First-principles data

## scandium orthoaluminate [R32], +1.5% [0001] uniaxial strain, lateral dimensions fixed
rev-vdW-DF2 results
calculated band gap Eg: 4.41 eV

## BaPbZr₂O₆ [Amm2]
MACE-MPA-0 (machine-learned potential) results
lowest optical phonon frequency at Γ (imaginary shown as negative): -37.03 1/cm

## Al₂TeS [Fmmm]
PBEsol results
heat of formation: -0.33 eV atom⁻¹

## zinc-blende gallium(III) nitride
HSE06 results
calculated band gap Eg: 2.58 eV
measured: band gap = 3.3 eV (zincblende, 0 K)

## Mg₂GeSiO₆ [Cc], +1.2% [010] uniaxial strain
r2SCAN results
average electron effective mass: 0.46 m_0

## Zr₄CrC₂N₃ [I4/mmm]
PBEsol results
mean atomic volume: 11.7 Å³/atom

## CaOsS3 [Pm-3m]
TPSS results
remark: doubtful: it includes the strain energy of another functional's geometry
relative energy vs. the I4/mcm polymorph: 305.9 meV/atom

## Co₂Pd₂Mn [R3m], (0001) biaxial strain, ε∥ = +2.4%, ε⊥ = 0
PBEsol results
near-EF spin polarization: -45.50 %
average in-plane stress (σxx + σyy)/2 (tensile > 0): 8.969 GPa

## InGaSSe, nanosheet, +1.2% in-plane uniaxial strain perpendicular to the shortest lattice vector
HSE06@PBE results
remark: doubtful
ionization potential: 6.57 eV

## hexagonal barium titanium oxide [P6₃/mmc], -2% [0001] uniaxial strain
SevenNet-0+D3(BJ) (machine-learned potential) results
strain energy: 4.018 meV/atom
axial stress under uniaxial loading (tensile positive): -4.840 GPa

## ScGa₂In₃N₆ [C2/m], +3% [001] uniaxial strain, lateral dimensions fixed
mBJ results
calculated minimum vertical band gap: 2.213 eV

## zinc germanium dinitride [P3m1], +2.4% [112̄0] uniaxial strain
PBE results
mean transverse strain ε_trans: -0.589 %

## elemental iron [Fm3̄m]
MACE-MPA-0 (machine-learned potential) results
longitudinal sound speed in the polycrystalline material: 4.271 km s⁻¹
polycrystalline shear wave velocity: 2.897 km s⁻¹
elastic Debye temperature θD: 432.5 K
measured: Fe (Im-3m): longitudinal speed of sound = 5950 m/s (293 K), transverse speed of sound = 3.23 km/s (293 K, isotropic solid), Debye temperature = 457 K (calorimetric, from low-temperature heat capacity)

## Ni₃Sn₄ [C2/m]
PBEsol results
mean atomic volume: 17.5 Å³/atom
measured: volume = 17.86 Å³/atom (diffraction)

## Ni₂GeSi [Pmc2₁]
PBEsol results
mean atomic volume: 12.5 Å³/atom

## InAlSb2 [R3m]
PBE results
lowest optical phonon frequency at Γ (imaginary shown as negative): 40.87 1/cm